Q: What does r2SCAN+SOC give for MgPt3 [Cmmm] (remark: doubtful: it includes the strain energy of another functional's geometry)?
A: The energy of formation is -0.54 eV/atom.
In the lab, MgPt3 (Pm-3m) shows a formation enthalpy of -178 kJ/mol (at 298 K, by solution calorimetry).

Task: estimate the HSE06 result for Ga3Al2N2P3 [Cm].
Answer: energy of formation -0.54 eV/atom

Q: What does r²SCAN give for YLuSc2Ta4O16 [C2]?
A: The energy of formation is -3.51 eV/atom.

Q: What does PBEsol give for MgGaAlSe2TeS [P1]?
A: The energy of formation is -0.80 eV/atom.

Q: What does r²SCAN give for Sr5Ga2 [C2/c]?
A: The energy of formation is -0.28 eV/atom.

Task: estimate the MACE-MPA-0 (machine-learned potential) result for LaSi [Cmcm].
Answer: energy of formation -0.75 eV/atom
In the lab, LaSi (Pnma) shows a formation enthalpy of -130 kJ/mol (298 K).

Task: estimate the r2SCAN+rVV10 result for ZrCoGe [P4/nmm] (remark: doubtful: it includes the strain energy of another functional's geometry).
Answer: energy of formation -0.67 eV/atom

Q: What does rev-vdW-DF2 give for an atomically thin sheet of NbW2S3Te3 [Cm] (1-layer) (remark: doubtful: it includes the strain energy of another functional's geometry)?
A: The energy of formation is -0.50 eV/atom.